With r2SCAN+rVV10, we obtain for a free-standing (001) film of 12 cation layers cut from polar orthorhombic (Pca21) HfO2 (polar axis c, with 2 H2O taken up on each face and 1 × (H⁺ taken off on the positive face and H⁺ added on the negative face) per 26 Å² cell) (remark: not checked against measurements) an out-of-plane distance between metal-ion layers 7 and 8, numbered from the positively poled face of 2.518 Å, an out-of-plane distance between metal-ion layers 8 and 9, numbered from the positively poled face of 2.518 Å, an out-of-plane distance between metal-ion layers 9 and 10, numbered from the positively poled face of 2.516 Å, an out-of-plane distance between metal-ion layers 10 and 11, numbered from the positively poled face of 2.522 Å and an out-of-plane distance between metal-ion layers 11 and 12, numbered from the positively poled face of 2.505 Å.
Calculations on the gas-phase reaction Sc(Me-amd)3 → Sc(CH3NC(CH2)NCH3)(Me-amd) + HMe-amd (HMe-amd: N,N'-dimethylacetamidine, Me-amd: N,N'-dimethylacetamidinate) with RPBE//PBE0-D3(BJ) (remark: not checked against measurements) yield a heat of reaction, ΔH, at 298 K of 203.4 kJ/mol.
Calculations on the reaction H* + H* → H2(g) (recombinative desorption) at two bonded surface atoms (Ga-H and As-H) on otherwise adsorbate-free Al0.5Ga0.5As(110) surface (1.36 nm² cell) with HSE06-D3(BJ)//r2SCAN+rVV10 (remark: not checked against measurements; one random arrangement of the alloy) yield a reaction energy to the separated products of 0.20 eV, a reaction energy with products still adsorbed of 0.09 eV and a product desorption energy of 0.11 eV.
Calculations on SiMe3(NMe2) adsorbed on α-cristobalite SiO2(101) with 4.9 single silanols per nm² (coverage 0.61 per nm², intact) with r2SCAN+rVV10 yield a minimum H-bond length, surface O-H···N (H···acceptor distance) of 1.56 Å, a largest change in d(Si–N) from the free to the adsorbed molecule of 0.043 Å, a largest change in d(C–N) from the free to the adsorbed molecule of 0.019 Å and a largest change in d(Si–C) from the free to the adsorbed molecule of -0.013 Å.
Calculations on an In atom (bonded to 5 O; 2.95 Å from the defect) at an O vacancy (charge +2; the missing O was bonded to 4 In; nearest metals In at 2.2 Å, In at 2.5 Å, In at 2.9 Å, In at 3.0 Å and In at 3.6 Å) in a-In2O3 with LAK on r2SCAN geometries (remark: such values missed their lab check, which had only other elements; a learned potential made the glass) yield a QCC C_Q for In-115 of 290 MHz.
Calculations on the reaction Ir(Me-amd)* → Ir(CH3NC(CH3)NCH2)* + H* on Al/Ir-terminated IrAl(110) (Me-amd: N,N'-dimethylacetamidinate) with harmonic transition-state theory on optB88-vdW//rev-vdW-DF2 (remark: the same calculation in rev-vdW-DF2 missed its lab check on barriers) yield a log10 kf(200 °C) in s⁻¹ of 7.8, a log10 kf(300 °C) in s⁻¹ of 8.4, a log10 kf(400 °C) in s⁻¹ of 8.9 and a log10 of the reverse rate coefficient in s⁻¹ per surface site at 300 °C, for unit coverages of the reacting species of 7.4.
Calculations on an O atom (neighbours Zn at 1.91 Å (which has 4 O), Zn at 1.93 Å (4 O), Zn at 2.01 Å (4 O), Ga at 2.23 Å (5 O)) in amorphous oxide with a metal composition of In:Ga:Zn = 1:3:2 (defect-free, quenched sample 5) with r2SCAN ΔSCF (remark: not checked against measurements; a learned potential made the glass) yield an O 1s core-level shift (CLS) from the mean O binding energy in the pristine film of -0.50 eV.
With PBEsol (partly with r2SCAN force constants) + T-matrix and Boltzmann transport, we obtain for substitutional antimony on the silicon site (Sb_Si) in 4H-SiC (4H polytype, hexagonal (h) Si site, charge +1, no free-carrier scattering, 1e20 defects/cm³) (remark: the same calculation in r2SCAN missed its lab check on dopants that give free carriers; from a small supercell, whose images affect the defect strongly) an average defect scattering rate of 2 THz phonons from mass contrast alone of 1.2 ns⁻¹, an average defect scattering rate of 3 THz phonons from mass contrast alone of 10 ns⁻¹, an average defect scattering rate of 4 THz phonons from mass contrast alone of 86 ns⁻¹, an average defect scattering rate of 6 THz phonons from mass contrast alone of 230 ns⁻¹, an average defect scattering rate of 8 THz phonons from mass contrast alone of 69 ns⁻¹ and an average defect scattering rate of 12 THz phonons from mass contrast alone of 62 ns⁻¹.
Calculations on an isolated pair of neutral Tc and Cs atoms (lowest electronic state found, head-on collision, by centre-of-mass energy) with scalar-relativistic r2SCAN (remark: not checked against measurements; r2SCAN's free Tc atom has a configuration that isn't the lowest in CCSD(T)) yield a r_min at 1 eV of 2.208 Å, a r_min at 3 eV of 2.002 Å, a r_min at 10 eV of 1.768 Å, a r_min at 30 eV of 1.526 Å and a r_min at 100 eV of 1.240 Å.
With PBEsol on r2SCAN geometries, we obtain for substitutional cobalt on the tantalum site (Co_Ta) in Ta4N5 (space group I4/m) (remark: not checked against measurements) a heat of solution of cobalt (references: bulk Co and bulk Ta) of 3.54 eV.
With BEEF-vdW on rescaled rev-vdW-DF2 geometries, we obtain for subsurface interstitial N in stepped Mo(321) (1.8 N atoms/nm², most stable site 2.15 to 4.3 Å deep) (remark: the same calculation in rev-vdW-DF2 missed its lab check on pure metals) a ΔE_abs for NH3(g) → N(abs) + 3/2 H2(g) (negative if exothermic) of 1.40 eV and a relative energy vs. surface N of 1.98 eV.
Calculations on an O atom (bonded to 1 In, 1 Ga and 1 Zn; 2.42 Å from the defect) at interstitial H (charge -1; as a hydroxyl; nearest metals Zn at 2.5 Å, In at 2.5 Å, In at 2.7 Å, Zn at 2.7 Å and Zn at 2.8 Å) in InGaZnO4 quenched into the amorphous state at 270 K ps⁻¹ with r²SCAN (remark: such values missed their lab check; a learned potential made the glass; the structure isn't a minimum in HSE06; it may ionize in a larger cell; metals trap two of the electrons, and in HSE06 such forms are almost never as stable as charge +1; includes a lasting rearrangement of the glass) yield a ¹⁷O NMR quadrupolar coupling parameter C_Q of 5.05 MHz and a ηQ of 0.28.
Calculations on gaseous InCl3(AsH3)⁺ (doublet, in loosely held pieces, cation of: (arsine)trichloroindium) with ωB97X-D3(BJ) (remark: DFT may falsely share the charge between the ion's pieces) yield a distance between the closest pair of indium and chlorine atoms of 2.237 Å and an In–As distance of 3.844 Å.
Calculations on the process e⁻ + SnH2(CF3) → SnH2 + CF3⁻ (dissociative attachment, gas phase) with ωB97M-V//ωB97X-D3(BJ) (remark: not checked against measurements) yield an Eth (thermochemical, 0 K) of -0.12 eV.
With PBEsol + a Boltzmann size-effect model, we obtain for BaAg5 (space group P6/mmm) (averaged over orientations, single crystal with fully diffuse surfaces) (remark: not checked against measurements; its bulk resistivity comes from a calculation that missed its lab check) a thin-film resistivity at 295 K and 5 nm thickness of 47.5 μΩ·cm, a thin-film resistivity at 295 K and 10 nm thickness of 38.1 μΩ·cm, a thin-film resistivity at 295 K and 20 nm thickness of 33.2 μΩ·cm and a thin-film resistivity at 295 K and 50 nm thickness of 30.3 μΩ·cm.
With PBEsol + Boltzmann transport with a constant mean free path, we obtain for BaAu2Sb2 (space group P2_1/m) (r2SCAN structure, axes b < a < c) (remark: the same calculation in r2SCAN missed its lab check; without dispersion, so weakly bound layers or chains may lie too far apart; so anisotropic that a polycrystal's value can lie far from the mean) a Hall carrier concentration nH at 295 K (from the magnitude of the mean RH) of 2.53 ×10²² cm⁻³ and a carrier Hall mobility normalised to a mean free path of 1 nm at 295 K of 1.05 cm²/Vs.
With r2SCAN+rVV10, we obtain for one CH4 molecule in Si42C10O64 model of amorphous silicon oxycarbide containing 9 at.% carbon and no hydrogen (at one cell's bottleneck, in a ring of 7 Si and 7 O atoms, centred 2.31 Å from the nearest atom of the undisturbed glass, closest contact H to O 2.12 Å, at the transition state) (remark: the glass is a bond-switching model) a molecular Bader charge of 0.00 e, a maximum bond length in the molecule of 1.087 Å, a max. glass-atom displacement of 0.32 Å and a strain energy stored in the glass of 0.47 eV.
With PBEsol, we obtain for migration of the Au_Rh–V_Rh pair in Rh (path: the lowest for long-range travel) a migration energy of 2.06 eV.
With r2SCAN-D4//ωB97X-D3(BJ), we obtain for the gas-phase dissociative electron attachment e⁻ + RhMeF2 → RhMeF⁻ + F (remark: not checked against measurements) an Eth (thermochemical, 0 K) of 2.45 eV.
Calculations on Li2ZnSi (space group P6_3/mmc) with r²SCAN yield a cell length a of 4.187 Å and a c-axis length of 8.228 Å. Experiment gives Li2ZnSi (P63/mmc) a = 4.246, c = 8.224 Å (X-ray diffraction).
Calculations on Al(CH3CH(CH2)CH3)(Cp)* decomposition to Al(Cp)* and CH3CH(CH2)CH3* on RhAl(110) (Al/Rh-terminated) with harmonic transition-state theory on r2SCAN+rVV10//rev-vdW-DF2 (remark: the same calculation in rev-vdW-DF2 missed its lab check on barriers) yield a log10 kf(200 °C) in s⁻¹ of 1.6, a log10 kf(300 °C) in s⁻¹ of 3.8, a log10 kf(400 °C) in s⁻¹ of 5.3 and a log10 of the reverse rate coefficient in s⁻¹ per surface site at 300 °C, for unit coverages of the reacting species of 4.1.
Calculations on *MoO(H2O)N → *MoON + *H2O on β-Mo2N(001) (Mo/N-terminated) with optB88-vdW//rev-vdW-DF2 (remark: this method puts whole depositions too far uphill) yield a surface reaction energy ΔE, each adsorbate in its own cell of 0.19 eV.
Calculations on the aqueous reaction between HF and Si(OH)2F-CH2SiH3 (a cluster analogue of SiC or SiCO) that breaks the Si–C linkage (3 further explicit waters, etchant at 1 mol/L, an alternative to the lowest path found, associative path) with PBE0-D3(BJ)/SMD//B3LYP-D4 (remark: this method missed its lab check) yield a ΔG‡ at 25 °C (maximum rise in G from the reactants or any prior minimum) of 155.2 kJ/mol.
Calculations on a C atom (bonded to H, 2 C and Hf; one of 5 alike) of intact adsorbed HfCp(NMe2)3 on bare W(110) (coverage 0.88 per nm²) with RPBE ΔSCF on r2SCAN+rVV10 geometries (remark: not checked against measurements; the hole is probably overscreened in this small cell; a charge-transfer final state, so the main line may lie higher) yield a core-level C 1s binding-energy shift (relative to C bonded to H, 2 C and Hf in gaseous HfCp(NMe2)3, after adding the adsorbate-free surface's work function) of -0.03 eV.